{"formula": "AlN", "sg": "F-43m", "case": "+1.5% uniaxial strain along [111], other dimensions held", "xc": "PBE0", "calculated Eg^dir [eV]": 6.320, "measured": "AlN (F-43m): smallest direct gap = 5.93 eV (film, spectroscopic ellipsometry)"}
{"formula": "Mg3HgTe4", "sg": "P-43m", "case": "-1.5% uniaxial strain along [001]", "xc": "DFT-HSE06", "calculated Eg^dir [eV]": 1.925, "E_strain [meV per atom]": 0.559, "σ_uniaxial (tensile > 0) [GPa]": -0.340}
{"formula": "Au2CdSnS4", "sg": "I-42m, tetragonal", "xc": "LMBJ", "remark": "doubtful: the gap is so narrow that the bands may be crossed or inverted", "calculated Eg^dir [eV]": 0.117}
{"formula": "delafossite YCuO2", "sg": "R-3m, rhombohedral", "case": "+1.6% (0001) biaxial strain", "xc": "B3LYP", "calculated Eg^dir [eV]": 4.683}
{"formula": "Pb4SnS3Se2", "sg": "Imm2, orthorhombic", "case": "-2% (100) biaxial strain", "xc": "HSE12s+SOC", "remark": "doubtful: the gap is so narrow that the bands may be crossed or inverted", "calculated Eg^dir [eV]": 0.133}
{"formula": "Li3ClI2", "sg": "Imm2", "case": "+0.75% biaxial strain in the (001) plane", "xc": "DFT-HSE06", "calculated Eg^dir [eV]": 5.282}
{"formula": "LaAgOSe", "sg": "P4/nmm, tetragonal", "case": "uniaxial strain ∥ [001]: -2%", "xc": "DFT-HSE06", "calculated Eg^dir [eV]": 2.172, "E_strain [meV per atom]": 1.597, "σ_uniaxial (tensile > 0) [GPa]": -1.257}
{"formula": "CdZn3Te4", "sg": "R3m, rhombohedral", "case": "uniaxial strain ∥ [11-20]: +4.5%", "xc": "GW (G0W0 from r2SCAN)", "calculated Eg^dir [eV]": 1.971}
{"formula": "PbCdSSe", "sg": "C2/m, monoclinic", "xc": "DFT-HSE06", "calculated Eg^dir [eV]": 1.543}
{"formula": "Cd3S2Te", "sg": "I-4m2", "xc": "MS2", "calculated Eg^dir [eV]": 0.822}
{"formula": "Ga5N2P3", "sg": "Imm2", "xc": "DFT-HSE06", "calculated Eg^dir [eV]": 0.909}
{"formula": "Ag3TaSSe3", "sg": "R3m, rhombohedral", "case": "-1.5% (0001) biaxial strain", "xc": "DFT-HSE06", "calculated Eg^dir [eV]": 3.005}
{"formula": "ZnGa2SiAs4", "sg": "I-42m, tetragonal", "case": "-2% (100) biaxial strain", "xc": "HISS", "calculated Eg^dir [eV]": 1.986, "E_strain [meV per atom]": 7.920, "average in-plane normal stress (+ tensile, − compressive) [GPa]": -2.976}
{"formula": "In6P3AsSb2", "sg": "P3m1, trigonal", "case": "uniaxial strain ∥ [1-100]: -0.5%", "xc": "HISS", "calculated Eg^dir [eV]": 0.335}
{"formula": "In2GaAl2As5", "sg": "R3m, rhombohedral", "case": "P = 1 GPa", "xc": "HLE17", "calculated Eg^dir [eV]": 0.497}
{"formula": "YInSc2Al2N6", "sg": "Cm", "case": "+1.5% shear strain between [001] and [010]", "xc": "DFT-HSE06", "calculated Eg^dir [eV]": 2.615}